inverse spinel Fe2MgO4 (Imma) / HSE06 / theoretical energy band gap 2.72 eV
monoclinic B3Li6O9Y (P21/c) / r²SCAN / elastic stiffness C11 158 GPa / elastic stiffness C12 60.2 GPa / elastic stiffness C13 48.4 GPa / elastic stiffness C22 148 GPa / elastic stiffness C23 56.0 GPa / elastic stiffness C33 130 GPa
monoclinic AgAu5Sn6 (C2/m) / r²SCAN / worst-axis resistivity scaling figure of merit ρ0 × λ 11.3 ×10⁻¹⁶ Ω m²
tetragonal FeNb6W (I4/mmm) / r²SCAN / absolute value of the spin moment μS at the Fe site (SOC included) 2.27 Bohr magnetons
tetragonal Ac2H5 (I41/amd) / r²SCAN / mean atoms-in-molecules (AIM) basin volume for Ac 25.4 Å^3 / mean atoms-in-molecules (AIM) basin volume for H 10.0 Å^3
rocksalt NTi (Fm-3m) / r²SCAN / shear elastic modulus 202 GPa / Young's modulus E 495 GPa / lateral contraction ratio ν 0.22 / crystallographic density Dx 5.42 g/cm^3 / K 298 GPa / elastic anisotropy (universal index) 0.11; vs expt.: shear modulus 192 GPa (cubic), Young's modulus 440 GPa, Poisson's ratio 0.19 (polycrystal, 298 K), density 5.44 g/cm³ (cubic, theoretical density), bulk modulus 292 GPa
monoclinic ordered Cs1.5Rb0.5AuSb (Pm) / r2SCAN+rVV10 / Bader partial charge averaged over Cs sites 0.71 e / Bader partial charge averaged over Rb sites 0.74 e / Bader partial charge averaged over Au sites -0.71 e / Bader partial charge averaged over Sb sites -0.73 e
8H-CSi (P63mc) / r²SCAN / shear elastic modulus 203 GPa / Young's modulus E 469 GPa / lateral contraction ratio ν 0.16 / crystallographic density Dx 3.22 g/cm^3 / K 228 GPa / elastic anisotropy (universal index) 0.11; vs expt.: CSi (phase not stated): shear modulus 174 GPa (ceramic, reaction bonded, density 3210 kg/m3), Poisson's ratio 0.17 (ceramic grade CSi-1), density 3.22 g/cm³ (true density); CSi (zinc blende (3C, beta), F-43m): bulk modulus 225 GPa (quoted earlier experiment); CSi (α, P63mc): Young's modulus 450 GPa (pressureless-sintered dense commercial ceramic)
orthorhombic Ni2PSn (Pnma) / r²SCAN / nickel 3d occupation number per atom 8.9 / occupied Ni 3d band center relative to the Fermi level -2.52 eV / tin 5s occupation number per atom 1.5 / occupied Sn 5s band center relative to the Fermi level -7.64 eV / tin 5p occupation number per atom 2.7 / occupied Sn 5p band center relative to the Fermi level -3.78 eV
BaSr2SnCl8 (Pmmm) / r2SCAN+rVV10 shifted to the HSE06 gap / RI (long-wavelength limit) 1.84 / electronic dielectric constant 3.40 / n at 589 nm 1.89 / long-wavelength refractive-index anisotropy 0.009 / optical anisotropy Δn (589 nm) 0.010 / Abbe number Vd 27
tetragonal Ga2InZn6 (P4/mmm) / r²SCAN / interband contribution to ε2 at 0.5 eV 166 / interband contribution to ε2 at 0.75 eV 91 / interband contribution to ε2 at 1 eV 74 / interband contribution to ε2 at 1.25 eV 49 / interband contribution to ε2 at 1.5 eV 31 / interband contribution to ε2 at 2 eV 21
orthorhombic GdLa2O7Sb (Imma) / r²SCAN / gadolinium 4f occupation number per atom 7.1 / VBM-referenced center of mass of the occupied Gd 4f partial DOS -1.87 eV / antimony 5s occupation number per atom 0.7 / VBM-referenced center of mass of the occupied Sb 5s partial DOS -7.77 eV / antimony 5p occupation number per atom 1.1 / VBM-referenced center of mass of the occupied Sb 5p partial DOS -4.40 eV
Be2BrCl3 (Cm) / HSE06 / theoretical energy band gap 7.34 eV
monoclinic Ca3Mg7Rh4 (C2/m) / r²SCAN / V/N 20.8 Å^3/atom
orthorhombic ClO3SrV (Pnma) / r²SCAN / elastic stiffness C44 26.1 GPa / elastic stiffness C55 25.3 GPa / elastic stiffness C66 13.1 GPa
tetragonal LaMg2NSn (P4/mmm) / r²SCAN / Bader partial charge averaged over La sites 1.45 e / Bader partial charge averaged over Mg sites 1.58 e / Bader partial charge averaged over Sn sites -2.33 e / Bader partial charge averaged over N sites -2.28 e
tetragonal BiLaO4 (I41/a) / r²SCAN / bandgap pressure coefficient αP 6.3 meV/GPa / theoretical slope of Eg versus the natural logarithm of volume -0.70 eV / theoretical rate of change of the minimum vertical gap with the natural logarithm of volume -1.87 eV / K 110 GPa
rhombohedral BiIrLi2O6 (R3) / r²SCAN / depth of the other spin channel's band edge below the valence band maximum 0.17 eV / energy of the other spin channel's band edge above the conduction band minimum 0.11 eV
tetragonal Bi2Ge2MgPt7 (I4/mmm) / HSE06 / theoretical energy band gap 0.00 eV
monoclinic As4Co4Hf2Zr (Pm) / r²SCAN / arsenic 4s occupation number per atom 1.5 / occupied As 4s band center relative to the Fermi level -12.28 eV / arsenic 4p occupation number per atom 3.8 / occupied As 4p band center relative to the Fermi level -4.51 eV
monoclinic N3WY (Pm) / r²SCAN / m*_DOS (electrons) 0.56 m_0 / effective density of states in the conduction band at room temperature 1e+19 per cm³ / energy difference between the first and second conduction bands 2.15 eV / hole effective mass 0.62 m_0 / m*_DOS,h 0.74 m_0 / effective DOS Nv (T = 300 K) 1.6e+19 per cm³
tetragonal Pd2RhTi (P4/mmm) / r²SCAN / reflection dip wavelength λ_dip 440 nm / reflectance R(λ_dip) 62 %
Sc6Zr2Ag (P-62m) / r²SCAN / shear elastic modulus 35.6 GPa / Young's modulus E 91.0 GPa / lateral contraction ratio ν 0.28 / crystallographic density Dx 4.44 g/cm^3 / K 67.9 GPa / elastic anisotropy (universal index) 0.03
La2MnIr4Ge3 (P-4m2) / r²SCAN / Mn quadrupolar coupling magnitude 15.1 MHz / highest ν_NQR(Mn) 4.53 MHz